Computed values

compound & symmetry & case & expt. & method & volume [Å³ per atom] \\
\hline
SrRu2S4O2 & C2 & +2% biaxial strain in the (001) plane & - & r2SCAN+SOC & 19.2 \\
Ba$_{4}$O$_{3}$ & P$\bar{4}$3m & - & - & GGA-PBEsol & 30.6 \\
chalcopyrite zinc germanium diphosphide & I$\bar{4}$2d & - & volume = 20.05 Å³/atom (diffraction) & PBEsol+D3(BJ) & 19.6 \\
YNiHgGe$_{2}$ & I$\bar{4}$m2 & ε$_{biax}$ = +1.5% in the (001) plane & - & r2SCAN-L & 19.1 \\
SC16 gallium monoarsenide & - & +1% axial strain in the [001] direction & unstrained GaAs (F-43m): volume = 22.59 Å³/atom (diffraction) & HSE06 hybrid DFT & 21.2 \\
ScAuTe$_{2}$ & R$\bar{3}$m & - & - & BLYP & 35.7 \\
InBiO$_{4}$ & Cmcm & - & - & r2SCAN+rVV10 & 14.9 \\
RuCuAl & Cmcm & - & - & DFT-LDA & 12.7 \\
Ta7Mo & Cmmm & -2.4% biaxial strain in the (010) plane & - & r2SCAN meta-GGA & 17.3 \\
TlAgCs$_{2}$Cl$_{6}$ & Fm$\bar{3}$m & - & - & SevenNet-l3i5+D3(BJ) (machine-learned potential) & 30.0 \\
ScHfCu$_{4}$ & P4/mmm & - & - & SOGGA & 14.5 \\
Si$_{3}$GeTe$_{4}$I$_{4}$ & P1 & ε$_{biax}$ = -1.5% in the (010) plane & - & rVV10 & 35.1 \\